Computed values

| Compound | Space group | Case | Theory | Remark | Result | lab value |
|---|---|---|---|---|---|---|
| Ru3Co2Cu | Pm | -1% strain applied along the [010] axis | DFT-PBE | - | density of states within about 0.2 eV of the Fermi energy 1.299 states/eV per atom; degree of spin polarisation around EF -19.43 %; largest local spin magnetic moment μ_spin 1.380 μB; total energy per atom referenced to zero strain 1.101 meV per atom; σ (uniaxial, tension positive) -2.844 GPa | - |
| IrPtSi2 | P21/m | +0.5% biaxial strain in the (010) plane | DFT-PBEsol | - | density of states within about 0.2 eV of the Fermi energy 0.134 states/eV per atom; total energy per atom referenced to zero strain 0.868 meV per atom; ⟨σ∥⟩ (tension positive) 1.903 GPa | - |
| HfNbN2 | R-3m | - | PW91 | - | density of states within about 0.2 eV of the Fermi energy 0.341 states/eV per atom; average electron speed at the Fermi level 8.214 10⁵ m/s | - |
| AlBP2 | P-3m1 | - | r2SCAN+rVV10 | - | density of states within about 0.2 eV of the Fermi energy 0.299 states/eV per atom | - |
| Ir2PtNiSi4 | Pm | in the unit cell of Co2PtNiSi4 | WC | doubtful: the k-mesh, or the interpolation on it, may be too coarse | density of states within about 0.2 eV of the Fermi energy 0.222 states/eV per atom | - |
| NiCu2 | I4/mmm | - | DFT-PBEsol | doubtful | density of states within about 0.2 eV of the Fermi energy 0.629 states/eV per atom | - |
| Cr2Se3 | R-3 | - | DFT-PBEsol | - | density of states within about 0.2 eV of the Fermi energy 0.117 states/eV per atom; largest local spin magnetic moment μ_spin 2.508 μB | ordered moment = 2.6 μB (for Cr, 6.5 K, quoted from the magnetic structure study of Adachi et al.) |
| fcc Ni | - | - | SCAN | - | density of states within about 0.2 eV of the Fermi energy 1.194 states/eV per atom; average electron speed at the Fermi level 3.612 10⁵ m/s; degree of spin polarisation around EF -76.24 %; largest local spin magnetic moment μ_spin 0.734 μB | ordered moment = 0.62 μB (for Ni, neutron scattering) |
| NbMoS3Se | P3m1 | +3.6% equibiaxial strain in (0001), other strain components zero | DFT (LDA) | - | density of states within about 0.2 eV of the Fermi energy 0.479 states/eV per atom | - |
| VReSTe3 | P3m1 | - | MS2 | - | density of states within about 0.2 eV of the Fermi energy 0.935 states/eV per atom | - |
| La2AuAs3Si3 | Amm2 | at 1 GPa | vdW-DF-C09 | - | density of states within about 0.2 eV of the Fermi energy 0.433 states/eV per atom | - |
| PdPt3SiGe3 | Pm | -1% equibiaxial strain in (001) | DFT-PBEsol | - | density of states within about 0.2 eV of the Fermi energy 0.286 states/eV per atom; total energy per atom referenced to zero strain 2.472 meV per atom; ⟨σ∥⟩ (tension positive) -2.295 GPa | - |
| FeAl | Pm-3m | +2% equibiaxial strain in (110) | DFT (r2SCAN) | - | density of states within about 0.2 eV of the Fermi energy 0.952 states/eV per atom; average electron speed at the Fermi level 3.614 10⁵ m/s; degree of spin polarisation around EF -60.76 %; largest local spin magnetic moment μ_spin 2.088 μB | unstrained FeAl (Pm-3m): ordered moment = 0 μB (for Fe) |
| WVS2Se2 | P3m1 | +2% equibiaxial strain in (0001) | SCAN | - | density of states within about 0.2 eV of the Fermi energy 0.131 states/eV per atom; degree of spin polarisation around EF -27.12 %; largest local spin magnetic moment μ_spin 1.069 μB | - |
| Ag3Cd | P63/mmc | +2% uniaxial strain along [11-20], other dimensions held | DFT-PBEsol | - | density of states within about 0.2 eV of the Fermi energy 0.231 states/eV per atom; total energy per atom referenced to zero strain 2.999 meV per atom; σ (uniaxial, tension positive) 2.746 GPa | - |
| La2Au2GeIn | P3m1 | +2% strain applied along the [1-100] axis | DFT (r2SCAN) | - | density of states within about 0.2 eV of the Fermi energy 0.553 states/eV per atom; total energy per atom referenced to zero strain 1.995 meV per atom; σ (uniaxial, tension positive) 1.220 GPa | - |